First-principles data

HfGeZr2O8 (P1), uniaxially strained by -1.5% along [100] / HSE06@PBE / theoretical minimum direct band gap: 5.905 eV
In2Al2AsSb3 (Pmm2), +1.6% (100) biaxial strain, out-of-plane dimension fixed / HSE06 / theoretical minimum direct band gap: 0.708 eV
cubic perovskite strontium titanium trioxide, at p = 8 GPa / GW (G0W0 from PBE) / theoretical minimum direct band gap: 3.694 eV; vs observed: SrTiO3 (perovskite, Pm-3m) at ambient pressure: smallest direct gap = 3.75 eV (ellipsometry)
B2NP (R3m), +2.4% uniaxial strain along [0001], other dimensions held / PBE (remark: doubtful: the gap is so narrow that the bands may be crossed or inverted) / theoretical minimum direct band gap: 1.167 eV